Q: What does LAK give for monoclinic MoHfS<sub>4</sub> (Pm, #6) (at the lattice parameters of WMoS<sub>4</sub>)?
A: The theoretical bandgap is 0.00 eV.

Q: What does GGA-PBE give for tetragonal zirconium silicon sulfide (P4/nmm, #129)?
A: The volume per atom is 17.1 Å³/atom.
As measured, it has a volume of 16.86 Å³/atom (diffraction).

Task: estimate the PET-MAD-S 1.6 (machine-learned potential) result for orthorhombic NbTa<sub>5</sub>C<sub>6</sub> (Pmmm, #47).
Answer: B<sub>0</sub> 250 GPa

Task: estimate the rSCAN result for tetragonal TaScBa<sub>2</sub>O<sub>6</sub> (P4/mmm, #123) (+1.5% axial strain in the [100] direction).
Answer: volume per atom 14.1 Å³/atom

Q: What does GLLB-SC give for orthorhombic AuK<sub>2</sub>As (Cmcm, #63) (-2% isotropic strain within the (001) plane) (remark: doubtful)?
A: The reciprocal of the direction-averaged inverse hole effective mass is 1.872 m0.

Task: estimate the GGA-PBE result for MnFePtNi (Pmmm) (remark: doubtful: it includes the strain energy of another functional's geometry).
Answer: E<sub>f</sub> -0.17 eV per atom

Q: What does GGA-PBEsol give for rhombohedral AlGa<sub>3</sub>InP<sub>5</sub> (R3m, #160)?
A: The reciprocal of the direction-averaged inverse hole effective mass is 0.273 m0, the modulus of rigidity (Hill average) is 45.70 GPa, the Young's modulus (Voigt–Reuss–Hill average) is 115.3 GPa, the elastic stiffness coefficient c<sub>11</sub> is 148.2 GPa and the elastic stiffness coefficient c<sub>12</sub> is 48.96 GPa.

Q: What does GGA-PBEsol give for SbSe3 (P4/mmm)?
A: The E<sub>f</sub> is 0.10 eV per atom.

Q: What does HSE give for tetragonal strontium magnesium fluoride (P4/mmm, #123)?
A: The theoretical bandgap is 7.79 eV.

Task: estimate the GGA-PBEsol result for rhombohedral VZrC<sub>2</sub> (R-3m, #166) (remark: doubtful: it includes the strain energy of another functional's geometry).
Answer: E<sub>f</sub> -0.64 eV per atom

Q: What does EAM (force field) give for orthorhombic AuPd (Imma, #74)?
A: The volume per atom is 15.8 Å³/atom.

Task: estimate the PET-OMat-S (machine-learned potential) result for triclinic IrMnB<sub>2</sub>P<sub>2</sub> (P1, #1) (remark: doubtful: this method may have relaxed the cell to another structure than the given one; without LO-TO splitting).
Answer: maximum zone-center phonon frequency (no LO-TO splitting) 656 1/cm

Task: estimate the r²SCAN result for corundum-type Mg4Ta2O9 (P-3c1) (+2.4% biaxial strain in the (11-20) plane).
Answer: lattice constant a 5.223 angstrom, cell length c 14.36 angstrom, calculated density 6.026 g/cm^3, mean nearest-neighbour distance 1.970 angstrom, shortest Ta nearest-neighbour distance 1.903 angstrom and longest center-to-vertex distance in the Ta coordination polyhedron 2.152 angstrom
Measurements on unstrained Mg4Ta2O9 (P-3c1) find a = 5.165, c = 14.046 Å (diffraction).

Q: What does PET-OMAD-S (machine-learned potential) give for trigonal MoSi<sub>4</sub>C<sub>5</sub> (P3m1, #156)?
A: The lowest zone-center optical phonon frequency (negative if imaginary) is 88.76 1/cm.

Q: What does GGA-PBE give for tetragonal Ti<sub>2</sub>TaBa<sub>3</sub>O<sub>9</sub> (P4/mmm, #123) (+1% axial strain in the [110] direction)?
A: The density of states within about 0.4 eV of the Fermi energy is 0.189 states/eV per atom, the spin polarisation near the Fermi level is 18.61 %, the total energy per atom referenced to zero strain is 0.988 meV per atom and the axial stress under uniaxial loading (tensile positive) is 2.508 GPa.

Task: estimate the GGA-PBEsol result for monoclinic Al<sub>3</sub>Cu<sub>3</sub>Ru<sub>4</sub> (C2/m, #12) (+3% isotropic strain within the (001) plane).
Answer: density of states within about 0.2 eV of the Fermi energy 0.836 states/eV per atom, total energy per atom referenced to zero strain 12.26 meV per atom and average in-plane stress (tensile positive) 5.085 GPa